Compound & Space group & System & Method & Result & measured \\
\hline
Ge$_2$HfMgO$_5$ & P3m1, No. 156 & - & rVV10 & effective mass of electrons 0.65 m0 & - \\
MnTe (manganese(II) telluride) & Cmcm, No. 63 & +2.4% [010] uniaxial strain & PBEsol & net spin moment 0.00 μB/atom & - \\
Al$_5$Ni & C2/m, No. 12 & - & r2SCAN & minimum first-shell distance around Ni 2.714 Å; longest center-to-vertex distance in the Ni coordination polyhedron 2.765 Å & - \\
beta-quartz GeO2 & P6222 & - & LDA & structural energy difference relative to the I-4m2 form 52.02 meV per atom & - \\
MnAl4Sn & C2221 & - & PBE & a-axis length 5.022 Å; lattice parameter b 8.599 Å; unit-cell parameter c 9.529 Å & - \\
AlCoNi & P3m1, No. 156 & (10-10)-plane biaxial strain: -2.25% & WC & electronic density of states near the Fermi level (within about 0.2 eV) 1.059 states/eV per atom; mean Fermi velocity ⟨v$_F$⟩ 2.195 10⁵ m/s; spin polarization around the Fermi energy -32.31 %; maximum atom-resolved spin moment 0.824 μB & - \\
Na$_2$SiO$_3$ (disodium metasilicate) & Cmc2$_1$, No. 36 & - & PBEsol & a-axis length 10.55 Å; lattice parameter b 6.097 Å; unit-cell parameter c 4.819 Å; ρ$_{calc}$ 2.616 g/cm³; ⟨d$_{NN}$⟩ 1.851 Å & a = 10.43, b = 6.02, c = 4.81 Å (diffraction, on the paper's own axes), density 2.61 g/cm³ (orthorhombic, 293 K) \\
C$_2$HfSi & P6$_3$mc, No. 186 & - & PBE & harmonic mean of the directional hole effective masses 0.414 m0 & - \\
ZnSnN$_2$ (zinc tin nitride) & P-6m2, No. 187 & - & PBE+D3(BJ) & mean atomic volume 14.8 Å^3/atom & - \\
MoFeGa2Ge2 & P-4m2 & +0.8% uniaxial strain along [100] & LDA & net spin moment 0.33 μB/atom & - \\
Si$_4$Ta$_2$TiZr & Pmm2, No. 25 & -0.75% [010] uniaxial strain & MACE-MPA-0 (machine-learned potential) & mean atomic volume 16.0 Å^3/atom & - \\
S$_2$Se$_2$SnTi & - & 2D form & r2SCAN & electronic density of states near the Fermi level (within about 0.2 eV) 0.119 states/eV per atom & - \\